Computed values

Crystal  Symmetry  Case  experiment  Theory  Result
Fe7Co2  P-3m1  (11-20) surface  -  r²SCAN  surface energy 2.60 J/m2
orthorhombic CrNdB4  Pbam, #55  spin-paired calculation  -  r²SCAN  energy of formation -0.52 eV/atom
cubic Ag2Pd6S  Fm-3m, #225  (311)-oriented surface  -  r²SCAN  surface energy 1.32 J/m2
wurtzite-derived WZn3N4  -  -  -  r²SCAN  lattice thermal conductivity along a at 300 K by the Boltzmann equation in r2SCAN 36.89 W/(m K); lattice thermal conductivity along b at 300 K by the Boltzmann equation in r2SCAN 33.02 W/(m K); lattice thermal conductivity along c at 300 K by the Boltzmann equation in r2SCAN 41.08 W/(m K); free path beyond which half of the heat is carried at 300 K by the Boltzmann equation in r2SCAN 208.7 nm; mean lattice thermal conductivity with one isotope of each element at 300 K by the Boltzmann equation in r2SCAN 41.97 W/(m K); share of the heat-carrying phonons' scattering that is by four-phonon collisions at 300 K by the Boltzmann equation in r2SCAN 9.0 %
orthorhombic Cu2AgPS4  Pmn21, #31  -  -  r²SCAN  electronic permittivity by r2SCAN 7.81
Ba3CeSe7  Imm2  temperature: 300, bands: hse06, doping: 19  -  Boltzmann transport at a constant relaxation time (r2SCAN's bands fitted to HSE06's, with spin-orbit coupling)  Seebeck coefficient with 10¹⁹ electrons per cm³ at 300 K from the bands alone -498 μV/K; conductivity mass with 10¹⁹ electrons per cm³ at 300 K 5.09 mₑ; complexity factor with 10¹⁹ electrons per cm³ at 300 K 0.9; peak power factor with electrons at 300 K for 10 fs 6.4 μW/(cm K²); peak power factor with electrons at 300 K for 10 fs along the best axis 14.1 μW/(cm K²); ratio of the best axis's peak power factor with electrons at 300 K to the worst axis's at that doping 5.5
rhombohedral ScAsO3  R3m, #160  -  -  r²SCAN  calculated band gap 4.64 eV
cubic TlIrSm4  F-43m, #216  -  -  phonons alone in r2SCAN, at 300 K  mean free path of electrons at 300 K in r2SCAN 2.0 nm
orthorhombic Cd6Pd  Cmcm, #63  (221)-oriented surface  -  r²SCAN  work function 4.05 eV
orthorhombic TlCaAsO4·6H2O  Pmn21, #31  -  -  DD-r2SCANH with spin-orbit coupling  excess of the least direct gap over the band gap by DD-r2SCANH 0.06 eV
orthorhombic IrW5Ta6  Immm, #71  -  -  r²SCAN  energy of formation -0.24 eV/atom
monoclinic TaMgLaSrO6  Pc, #7  -  -  r2SCAN+rVV10  net moment 0.00 μB/atom
tetragonal Ir3Ti5  P4/mmm, #123  (104)-oriented surface  -  r²SCAN  surface energy 2.14 J/m2
monoclinic lithium beryllium silicate  Pc, #7  temperature: 300, mass of: Be, mass: 40.0  -  Boltzmann equation in r2SCAN, with Be's mass set to 40  share of the lattice thermal conductivity that is tunnelling between modes at 300 K by the Boltzmann equation in r2SCAN, with one element's mass changed 2.00 %; share of the heat-carrying phonons' scattering that is by four-phonon collisions at 300 K by the Boltzmann equation in r2SCAN, with one element's mass changed 3.0 %; free path beyond which half of the heat is carried at 300 K by the Boltzmann equation in r2SCAN, with one element's mass changed 70.5 nm; lattice thermal conductivity along a at 300 K by the Boltzmann equation in r2SCAN, with one element's mass changed 24.70 W/(m K); lattice thermal conductivity along b at 300 K by the Boltzmann equation in r2SCAN, with one element's mass changed 22.07 W/(m K); lattice thermal conductivity along c at 300 K by the Boltzmann equation in r2SCAN, with one element's mass changed 24.06 W/(m K)
monoclinic YCsP4O12  C2/c, #15  -  -  DD-r2SCANH with spin-orbit coupling  excess of the least direct gap over the band gap by DD-r2SCANH 0.04 eV
orthorhombic BiPd2Ca2  Immm, #71  -  -  r²SCAN  calculated band gap 0.00 eV
Sc2GaAs  Cmcm  (111) surface  -  r²SCAN  surface energy 0.99 J/m2
antiperovskite InLa3C  -  -  -  r²SCAN  bulk modulus 59 GPa
C49 titanium disilicide  -  -  TiSi2 (Fddd): plasma energy 4.2 eV (Drude fit to optical constants)  r²SCAN  resistivity at 300 K of a square wire 8 nm wide in r2SCAN, with any correction for spin-orbit coupling 32.0 μΩ cm; Drude lifetime of the electrons at 300 K 26.1 fs; phonon-limited resistivity at 77 K by Ziman's formula in r2SCAN, with any correction for spin-orbit coupling 1.02 μΩ cm; plasma energy in r2SCAN 3.32 eV; rise of the phonon-limited resistivity with temperature at 300 K in r2SCAN, with any correction for spin-orbit coupling 0.438 % per K; ratio of the highest to the lowest resistivity by direction in r2SCAN, with any correction for spin-orbit coupling 2.85
SrNiAs2  Cmcm  -  -  r²SCAN  net moment 0.00 μB/atom
tetragonal CdAg2GeTe4  I-4, #82  carriers: holes, per-atom: 0.1  -  GGA-PBEsol  superconducting temperature with 0.1 holes per atom 0.0 K; superconducting temperature by anisotropic theory with 0.1 holes per atom 0.0 K; electron-phonon coupling λ with 0.1 holes per atom 0.33; logarithmic mean energy of the phonons that couple with 0.1 holes per atom 6.6 meV
Y2V2O7  P-1  -  -  r2SCAN+U  density 4.07 g/cm³; energy above competing phases 79 meV/atom
orthorhombic NiFe2  Cmcm, #63  -  -  r²SCAN  largest atomic moment 3.05 μB; magnetisation 2.20 T; size of the spin polarisation at Fermi level 34 %; lead of parallel spins over the best other order 97 meV per magnetic atom
trigonal Al2InF9  P321, #150  -  -  r²SCAN  lattice thermal conductivity in its best direction at 300 K by the Boltzmann equation in r2SCAN 5.20 W/(m K)
BeZnSn2As4  I-42m  (001) surface  -  r2SCAN+rVV10  surface energy 1.00 J/m2
monoclinic Sc5AsSe5  C2/m, #12  -  -  phonons alone in r2SCAN, at 300 K  mean free path of electrons at 300 K in r2SCAN, with any correction for spin-orbit coupling 8.3 nm; phonon-limited resistivity at 300 K in r2SCAN, with any correction for spin-orbit coupling 28.45 μΩ cm
tetragonal ordered Ni3Ge0.5Si0.5  P4/mmm, #123  -  -  r²SCAN  resistivity at 300 K of a square wire 8 nm wide in r2SCAN, with any correction for spin-orbit coupling 64.8 μΩ cm; Drude lifetime of the electrons at 300 K in r2SCAN, with any correction for spin-orbit coupling 35.0 fs; phonon-limited resistivity at 77 K by Ziman's formula in r2SCAN, with any correction for spin-orbit coupling 5.21 μΩ cm; plasma energy in r2SCAN, with any correction for spin-orbit coupling 1.93 eV; rise of the phonon-limited resistivity with temperature at 300 K in r2SCAN, with any correction for spin-orbit coupling 0.372 % per K; ratio of the highest to the lowest resistivity by direction 1.01
monoclinic bismuth scandate  C2/c, #15  -  -  HSE06  energy of formation -2.39 eV/atom
rhombohedral InYSe3  R3m, #160  -  -  r2SCAN+rVV10  energy of formation -1.41 eV/atom
D0a AlCu3  -  -  -  r²SCAN  resistivity at 300 K of a square wire 8 nm wide in r2SCAN, with any correction for spin-orbit coupling 12.7 μΩ cm; Drude lifetime of the electrons at 300 K in r2SCAN, with any correction for spin-orbit coupling 16.4 fs; phonon-limited resistivity at 77 K by Ziman's formula in r2SCAN, with any correction for spin-orbit coupling 0.62 μΩ cm; plasma energy in r2SCAN, with any correction for spin-orbit coupling 8.22 eV; rise of the phonon-limited resistivity with temperature at 300 K 0.372 % per K; ratio of the highest to the lowest resistivity by direction in r2SCAN, with any correction for spin-orbit coupling 1.49
tetragonal Ga2TeSe2  I41md, #109  -  -  AMSET without the carriers' screening of phonons (r2SCAN's bands fitted to HSE06's, with spin-orbit coupling)  share of polar phonons in the pure crystal's scattering of holes at 600 K 97 %; ratio of the best axis's peak power factor with holes at 600 K by AMSET to the worst axis's at that doping 1.6; peak power factor with holes at 600 K by AMSET along the best axis 4.4 μW/(cm K²); conductivity with 10¹⁹ holes per cm³ at 600 K by AMSET 14 S/cm; mobility with 10¹⁹ holes per cm³ at 600 K by AMSET 9 cm²/(V s)
orthorhombic Al5Sb3Te3  Pmm2, #25  -  -  r²SCAN  bulk modulus 39 GPa